DFT results

With DFT (PBEsol), we obtain for MnSn2 in I4/mcm (biaxial ε_∥ = -2.25%, (100) plane) a density of states within about 0.2 eV of the Fermi energy of 0.553 states/eV per atom, a DOS spin polarization near E_F of -33.36 %, a highest spin moment of any atom of 2.075 μB and an average in-plane stress (tensile positive) of -5.745 GPa. In the lab, unstrained MnSn2 (I4/mcm) shows an ordered moment of 2.33 μB (for Mn). Calculations on Sn3S5Se in P3m1 with GW (G₀W₀@PBE) yield a calculated energy gap of 1.5 eV. With PBE+D3(BJ), we obtain for SiO2 in C2 (-3% uniaxial strain along [010], other dimensions held) (remark: doubtful) a hole conductivity effective mass (directional harmonic mean) of 4.629 m_e. Calculations on CoI4Ni in C2/m (biaxial ε_∥ = +1%, (100) plane) with rev-vdW-DF2 yield a distance from cobalt to the furthest atom in its first coordination sphere of 2.683 Å and an ε_zz (z normal to the (100) plane) of -0.557 %. Calculations on ReS3TaTe in P3m1 with DFT-LDA yield a volume per atom of 18 Å^3/atom. Calculations on hexagonal BiK3 in P63/mmc with DFT (PBEsol) yield a formation energy per atom of -0.4 eV per atom. Experiment gives it a formation enthalpy of -0.5866 eV/atom. Calculations on AlBi2LuO6 in P4/mmm (lattice fixed to that of Bi2ScAlO6) with DFT (PBEsol) yield an average nearest-neighbor distance ⟨d_NN⟩ of 2.038 Å and a mean bond length between the Lu site and its 6 nearest neighbours of 2.004 Å. Calculations on ordered Si0.5Ge0.5 in I-4m2 (lattice fixed to that of SiSn) with vdW-DF-cx yield a density of states within about 0.2 eV of the Fermi energy of 0.455 states/eV per atom. With MACE-MPA-0 (machine-learned potential), we obtain for LuO4Ta in P21 a volume per atom of 12 Å^3/atom. When LuO4Ta (P2/c) is measured, the volume is 11.92 Å³/atom (diffraction). Calculations on NiWSi4 in F222 with DFT-LDA yield a density of states within about 0.2 eV of the Fermi energy of 0.682 states/eV per atom. With PET-OMat-S (machine-learned potential), we obtain for ThCr2Si2-type As2LaPd2 a formation energy per atom of -0.9 eV per atom. Calculations on Ga2NP in P3m1 with PET-OMAD-S (machine-learned potential) yield a volume per atom of 15 Å^3/atom. Calculations on TiVS4 in P-3m1 with PBE+D3(BJ) yield a volume per atom of 17 Å^3/atom. Calculations on ordered Ge0.25Si0.75 in Pmn21 (biaxial ε_∥ = -1.5%, (001) plane) with DFT (PBEsol) yield a distance from germanium to the furthest atom in its first coordination sphere of 2.388 Å and an ε_zz (z normal to the (001) plane) of 1.176 %. With WC, we obtain for rock-salt NZr a density of states within about 0.2 eV of the Fermi energy of 0.328 states/eV per atom and a Fermi velocity averaged over the Fermi surface of 10.38 10⁵ m/s. With PBEsol+D3, we obtain for AlGa2InO6 in R3 (R3 ordered phase, 42% dissimilar pairs) (remark: doubtful: it includes the strain energy of another functional's geometry) a relative energy vs. the R3 ordering with 100% heteroatomic pairs of 0.369 meV atom⁻¹. With DFT (PBE), we obtain for NaNbS2 in P63/mmc (-3% biaxial strain in the (10-10) plane) a lattice parameter c of 13.84 Å, a density of 4.324 g/cc, an average nearest-neighbor distance ⟨d_NN⟩ of 2.549 Å, a shortest S–neighbor distance in the first coordination shell of 2.484 Å, a distance from sulfur to the furthest atom in its first coordination sphere of 2.518 Å and an ε_zz (z normal to the (10-10) plane) of 1.762 %. As measured, unstrained NaNbS2 (P63/mmc) has a = 3.366, c = 14.52 Å (diffraction). Calculations on W5Ge3 in P63/mcm (+2.25% biaxial strain in the (0001) plane) with DFT (PBEsol) yield a unit cell dimension a of 7.530 Å, a lattice parameter c of 5.059 Å, a density of 15.20 g/cc, an average nearest-neighbor distance ⟨d_NN⟩ of 2.572 Å, a shortest W–neighbor distance in the first coordination shell of 2.529 Å and a distance from tungsten to the furthest atom in its first coordination sphere of 3.265 Å. Calculations on InGaPSb in Pmm2 with DFT (PBE) yield a volume per atom of 28 Å^3/atom. Calculations on BiLiO3 in R-3c (under biaxial strain of -3% in the (0001) plane, other dimensions fixed) with HSE06@PBE yield a calculated min. direct gap of 2.173 eV. In the lab, unstrained BiLiO3 (Pccn) shows a band gap of 1.63 eV. With PET-MAD-S 1.6 (machine-learned potential), we obtain for rock-salt HgTe in Fm-3m (at 0.5 GPa) an enthalpy difference with respect to the P3221 structure of 94.58 meV atom⁻¹. With DFT (PBEsol), we obtain for Br2FRb in P4/mmm a density of 3.744 g/cc, an average nearest-neighbor distance ⟨d_NN⟩ of 2.503 Å, a unit cell dimension a of 4.024 Å, a lattice parameter c of 7.237 Å and a mean bond length between the F site and its 2 nearest neighbours of 2.435 Å. With MACE-MPA-0 (machine-learned potential), we obtain for CaO6SrTa2 in P4/mmm a formation energy per atom of -3.0 eV per atom. With DFT (PBE), we obtain for Nb3Si in I-4 (biaxial ε_∥ = -2.25%, (001) plane) a density of states within about 0.4 eV of the Fermi energy of 0.719 states/eV per atom, a total energy per atom referenced to zero strain of 11.49 meV atom⁻¹ and an average in-plane stress (tensile positive) of -5.771 GPa.